Q: What does hybrid DFT (HSE06) give for MgZnSi₂Sb₃P [P1] (-1.6% uniaxial strain along [001])?
A: The calculated lowest direct bandgap is 1.226 eV, the ΔE vs. the undeformed cell is 1.795 meV atom⁻¹ and the σ_uniaxial (tensile > 0) is -1.356 GPa.

Task: estimate the hybrid DFT (HSE06) result for YPd [Cmcm] (+2.4% uniaxial strain along [010]) (remark: doubtful).
Answer: ΔE vs. the undeformed cell 2.901 meV atom⁻¹

Q: What does GFN1-xTB (tight binding) give for Pb₅Se₃Te₂ [Immm] (at 1 GPa)?
A: The lowest optical phonon frequency at Γ (imaginary shown as negative) is -70.25 cm⁻¹.

Q: What does DFT (r2SCAN) give for Sr₂TiAlO₆ [Fm3̄m]?
A: The bulk resistivity at room temperature is 30.5 μΩ-cm.

Q: What does DFT (r2SCAN) give for Cu2GeSe3 [Cc]?
A: The mean atomic volume is 21.5 Å3/atom.
Measurements on it find a volume of 21.48 Å³/atom (293 K, diffraction).

Q: What does r²SCAN-L give for Hf2RhPt3 [P4mm]?
A: The D(E) averaged from about 0.2 eV below to about 0.2 eV above EF is 0.741 states/eV per atom.

Task: estimate the rVV10 result for Sb₂Se₃S [Cm] (remark: doubtful).
Answer: directionally averaged hole effective mass (harmonic mean) 0.995 m_e

Q: What does hybrid DFT (HSE06) give for WTiC₂ [P6̄]?
A: The ΔHf is 0.01 eV/atom.

Task: estimate the r²SCAN+D3(BJ) result for MgCdZn₃Se₅ [R3m].
Answer: CBM effective mass 0.14 m_e

Q: What does DFT (r2SCAN) give for BaSr₂SnO [P4/mmm]?
A: The highest Gamma-point phonon wavenumber of the calculated cell is 253.2 cm⁻¹ and the E_mix (ref. Ba₃SnO and Sr₃SnO, both Pm3̄m) is 27.91 meV atom⁻¹.

Q: What does DFT (r2SCAN) give for InAl₄N₅ [R3̄m]?
A: The calculated band gap is 3.58 eV.
Experimentally, Al0.8In0.2N (alloy, P63mc) has a band gap of 4.44 eV (film, in the basal plane, 300 K, spectroscopic ellipsometry).

Q: What does DFT-PBEsol give for RbK₂TlI₄ [P2/m] (remark: doubtful: two programs disagree under PBEsol)?
A: The directionally averaged hole effective mass (harmonic mean) is 1.977 m_e.

Task: estimate the DFT (LDA) result for TaNb3CN3 [P4mm].
Answer: D(E) averaged from about 0.2 eV below to about 0.2 eV above EF 0.408 states/eV per atom

Q: What does DFT-PBEsol give for Pt2Co3 [R-3m]?
A: The D(E) averaged from about 0.2 eV below to about 0.2 eV above EF is 0.974 states/eV per atom, the degree of spin polarisation around EF is -63.07 %, the Voigt–Reuss–Hill shear modulus is 123.1 GPa, the Hill Young's modulus EH is 317.5 GPa, the C11 is 460.6 GPa and the C12 is 170.1 GPa.

Q: What does r²SCAN+D3(BJ) give for WTiSe₃Te [P3m1]?
A: The D(E) averaged from about 0.4 eV below to about 0.4 eV above EF is 0.353 states/eV per atom.

Q: What does DFT-PBEsol give for Hf₂CB [I4₁/amd]?
A: The C33 is 480.4 GPa, the C44 is 114.8 GPa, the polycrystalline Poisson's ratio ν (Hill average) is 0.225, the longitudinal wave velocity of the polycrystalline aggregate is 5.717 km s⁻¹, the speed of sound (shear waves, polycrystal) is 3.406 km s⁻¹ and the θD from elastic constants is 478.7 K.

Task: estimate the r²SCAN-L result for trimanganese silicide [Pm3̄n].
Answer: D(E) averaged from about 0.2 eV below to about 0.2 eV above EF 1.363 states/eV per atom, degree of spin polarisation around EF 45.21 % and largest local spin magnetic moment μ_spin 0.978 Bohr magnetons
Experiment gives Mn3Si (DO3, Fm-3m) an ordered moment of 1.7 μB (for Mn, B site, neutron diffraction).

Q: What does HSE03 give for CaRhP [P6₃/mmc] (on the lattice of CaAuP)?
A: The calculated band gap is 0.00 eV.

Q: What does DFT (r2SCAN) give for A15 Fe [Pm-3n] (remark: without LO-TO splitting)?
A: The highest-frequency Γ mode without LO–TO splitting is 385 cm⁻¹.

Task: estimate the DFT (r2SCAN) result for HfZrSn₂O₈ [Immm].
Answer: ε(0) 17.4

Q: What does DFT-PBEsol give for cesium lead bromide [I4/mcm]?
A: The ΔHf is -1.42 eV/atom.

Q: What does DFT-PBEsol give for Cs₂NaRhCl₆ [P3̄m1]?
A: The calculated lowest direct bandgap is 1.810 eV.

Task: estimate the DFT-PBEsol result for Ba₂ZnGe [R3m] (remark: without LO-TO splitting).
Answer: highest-frequency Γ mode without LO–TO splitting 214 cm⁻¹

Q: What does hybrid DFT (HSE06) give for Ba₃Sc₂ZrO₉ [P3̄m1] (+4.5% biaxial strain in the (11-20) plane)?
A: The D(E) averaged from about 0.4 eV below to about 0.4 eV above EF is 0.594 states/eV per atom, the ΔE vs. the undeformed cell is 38.93 meV atom⁻¹ and the mean in-plane normal stress in the tension-positive convention is 8.587 GPa.